Calculated properties

Nb3Ta (space group Fm-3m) was studied in PET-MAD-S 1.6 (machine-learned potential), where its longitudinal sound speed in the polycrystalline material equals 3.582 km s⁻¹, its S-wave velocity of the polycrystalline material equals 1.274 km s⁻¹ and its Debye temperature (elastic) equals 163.7 K.
As measured, unstrained CuAl (C2/m) has a volume of 14.03 Å³/atom (diffraction). Within HISS, CuAl (space group Pm-3m) (+2.4% (001) biaxial strain) is found to have an atomic volume of 13.2 Å³/atom.